Mg4ZnSe5 in P21 by r2SCAN => volume per atom 25.6 Å3/atom
BeCdSi2P4 in I-4 by r2SCAN => volume per atom 18.9 Å3/atom
ZrGeTe4 in Cmc2_1 by vdW-DF-cx => volume per atom 28.7 Å3/atom; vs measured: volume = 29.04 Å³/atom (150 K, diffraction)
PbBiO2I in I4mm by r2SCAN => volume per atom 22.7 Å3/atom
MgPt2 in Fd-3m by r2SCAN => volume per atom 17.2 Å3/atom
Bi2VO5 in Ama2 by r²SCAN+U => volume per atom 14.0 Å3/atom
Ba2RhCu in P63/mmc by r²SCAN+rVV10 => volume per atom 34.5 Å3/atom
Li2MnF6 in P4_2/mnm by r²SCAN+U => volume per atom 10.1 Å3/atom; vs measured: Li2MnF6 (P-3m1): volume = 10.44 Å³/atom (diffraction)
NaAlSnSe4 in I-4 by HSE06 => volume per atom 30.0 Å3/atom
Al2SeS2 in I4_1md by HSE06 => volume per atom 24.7 Å3/atom
cristobalite-type BAsO4 by r²SCAN+rVV10 => volume per atom 11.2 Å3/atom; vs measured: volume = 11.26 Å³/atom (diffraction)
half-Heusler YNiSb by r²SCAN+rVV10 => volume per atom 20.9 Å3/atom; vs measured: volume = 20.96 Å³/atom (diffraction)
PtAu3 in P4/mmm by r2SCAN => volume per atom 16.9 Å3/atom
Li8TiS6 in P6_3cm by r2SCAN => volume per atom 18.2 Å3/atom
monoclinic FePO4 in P21/c by r²SCAN+U => volume per atom 13.9 Å3/atom; vs measured: volume = 13.69 Å³/atom (295 K, diffraction)
Ba4Mo3O10 in I4/mmm by r2SCAN => volume per atom 14.3 Å3/atom
LuWO4 in P2/c by HSE06 => volume per atom 11.8 Å3/atom
CaLa2Sb2 in P4/mbm by r²SCAN+rVV10 => volume per atom 32.2 Å3/atom
Nd3CuSi3 in Imm2 by PBEsol => volume per atom 21.8 Å3/atom
BiGeTe3 in R-3 by r²SCAN+D4 => volume per atom 34.4 Å3/atom
KAlTe2 in I4/mcm by r2SCAN => volume per atom 32.7 Å3/atom
Cu2BeSiTe4 in I-4 by r²SCAN+rVV10 => volume per atom 24.7 Å3/atom
Rb3ScV2O8 in P-3m1 by r2SCAN => volume per atom 16.4 Å3/atom
KMo3S3 in P6_3/m by r²SCAN+rVV10 => volume per atom 20.7 Å3/atom
AuSi in P63/mmc by r2SCAN => volume per atom 17.9 Å3/atom
eta carbide (Fe2C) by r²SCAN+rVV10 => volume per atom 9.4 Å3/atom
Li3Co2GaO6 in P-3m1 by r²SCAN+U => volume per atom 8.2 Å3/atom
Y2Zn3 in Cmcm by r2SCAN => volume per atom 21.4 Å3/atom
CaHgZn2S4 in I-42m by r2SCAN => volume per atom 23.5 Å3/atom
ordered Mg0.75Zn0.25Te in P-43m by r2SCAN => volume per atom 32.5 Å3/atom
Cu2CdSiTe3S in Cm by r²SCANh => volume per atom 25.5 Å3/atom
SeO2 in P4_2/mbc by r²SCAN+rVV10 => volume per atom 14.5 Å3/atom; vs measured: volume = 14.65 Å³/atom (173 K, diffraction)